{"compound": "PdPtGeSi", "space_group": "#31", "system": "+2% strain applied along the [001] axis", "method": "PBE", "a-axis length [Å]": 3.573, "b lattice parameter [Å]": 5.722, "unit-cell parameter c [Å]": 6.278, "theoretical density [g/cm3]": 10.41, "mean nearest-neighbour (NN) spacing [Å]": 2.495, "shortest center-to-vertex distance in the Si coordination polyhedron [Å]": 2.444}
{"compound": "TiAs", "space_group": "#194", "system": "-2% biaxial strain parallel to (0001)", "method": "PBE", "a-axis length [Å]": 3.578, "unit-cell parameter c [Å]": 12.32, "theoretical density [g/cm3]": 5.969, "mean nearest-neighbour (NN) spacing [Å]": 2.551, "shortest center-to-vertex distance in the As coordination polyhedron [Å]": 2.524, "longest As bond length in the first coordination shell [Å]": 2.632, "measured": "unstrained TiAs (P63/mmc): a = 3.64, c = 12.06 Å (powder)"}